Calculated properties

* SnGe3O4, sheet: DFT (LDA) (remark: doubtful: it relaxed to a cell whose proportions differ from the given one's by over 8%) calculated band gap 2.29 eV
* Ti₃HfCN₃ (No. 160), (112̄0) facet, film 4.6 angstroms in thickness: DFT-PBE calculated band gap 0.00 eV
* BaAgAs (P63/mmc), (11-20) surface, 4.5 Å film: DFT-r2SCAN calculated band gap 1.01 eV
* TiSnSe₄ (No. 74), (110) facet, film 10.4 angstroms in thickness: DFT-r2SCAN calculated band gap 0.71 eV
* ZnO (No. 216): vdW-DF calculated band gap 1.01 eV; vs experiment: band gap = 3.27 eV (zinc blende)
* In2Al2PAs3 (Cm), (010) surface, 10.3 Å film: DFT (LDA) calculated band gap 0.84 eV
* In₂S₃ (No. 167), (101̄1) facet, film 5.5 angstroms in thickness: HSE06@PBE calculated band gap 2.30 eV; vs experiment: bulk In2S3 (β, I41/amd): band gap = 2.1 eV (indirect)
* Mg3ScAg4 (Im-3m): revTPSS calculated band gap 0.00 eV
* Cu2STe (P4mm), sheet, 2 layers: DFT-r2SCAN calculated band gap 0.00 eV
* YOI (No. 129): HSE06@PBE calculated band gap 4.48 eV
* malayaite (CaSnSiO₅): DFT-PBE calculated band gap 3.47 eV
* Ru₂TaNbO₈ (No. 71): DFT-PBE calculated band gap 0.00 eV
* C (No. 206): DFT (LDA) calculated band gap 2.52 eV; vs experiment: C (phase not stated): band gap = 5.4 eV
* rutile SnO2 (P42/mnm), (100) surface, 4.8 Å film: HSE06@PBE calculated band gap 3.32 eV; vs experiment: bulk SnO2 (P42/mnm): band gap = 3.6 eV (300 K, optical)
* TlI (No. 63), two-dimensional (2D) nanosheet, 4-layer slab: HSE06@PBE calculated band gap 2.65 eV; vs experiment: bulk TlI (Cmcm): band gap = 2.8 eV
* InS, two-dimensional (2D) nanosheet: HSE06@PBE calculated band gap 2.41 eV
* RuB2-type OsB₂: DFT-PBE calculated band gap 0.00 eV; vs experiment: band gap = 0 eV (a metal, no gap)
* HfZrCN (No. 156), (112̄0) facet, film 6.4 angstroms in thickness: DFT-PBEsol calculated band gap 0.00 eV
* Mo₂S₃Se (No. 6), two-dimensional (2D) nanosheet, 2-layer slab: HSE06@PBE calculated band gap 1.73 eV; vs experiment: Mo2S3Se (alloy, P63/mmc): optical gap = 1.79 eV (1 layer, photoluminescence)
* In2SeS (P-3m1), sheet, 2 layers: HSE06@PBE calculated band gap 1.89 eV
* Ni₈Ge₅Si₃ (No. 6): DFT-r2SCAN calculated band gap 0.00 eV
* Sr₂TiSnO₆ (No. 87), (100) facet, film 11.2 angstroms in thickness: DFT-PBEsol calculated band gap 2.77 eV
* Na₄BrCl₃ (No. 221): DFT-PBE calculated band gap 4.87 eV
* WMoC (No. 156), (112̄0) facet, film 7.6 angstroms in thickness: vdW-DF calculated band gap 0.00 eV
* TiAl₂ (No. 65), (010) facet, film 6.1 angstroms in thickness: LDA (VWN) calculated band gap 0.00 eV
* GaSb, (110) facet, film 13.0 angstroms in thickness: DFT-PBEsol calculated band gap 0.37 eV; vs experiment: bulk GaSb (F-43m): band gap = 0.67 eV (298 K)
* Ge₈Te₅Se₃, two-dimensional (2D) nanosheet: DFT-PBE calculated band gap 0.96 eV
* Rb₂KAsCl₃F₃ (No. 42): PBEsol+D3(BJ) calculated band gap 3.39 eV
* Bi4S3Te3 (Cm), sheet, 1 layer: HSEsol calculated band gap 1.51 eV; vs experiment: bulk Bi2Te1.5S1.5 (alloy, R-3m): band gap = 0.2 eV (ARPES at 10-80 K)
* ZrMo2O8 (P-3m1), sheet, 1 layer: HSE06@PBE calculated band gap 5.10 eV
* Sn2GeSi5 (Pm): GW (G0W0@PBE) calculated band gap 0.76 eV
* hexagonal CdTe: HSE06@PBE calculated band gap 1.48 eV; vs experiment: CdTe (P63mc): band gap = 1.47 eV (film, UV-Vis absorption)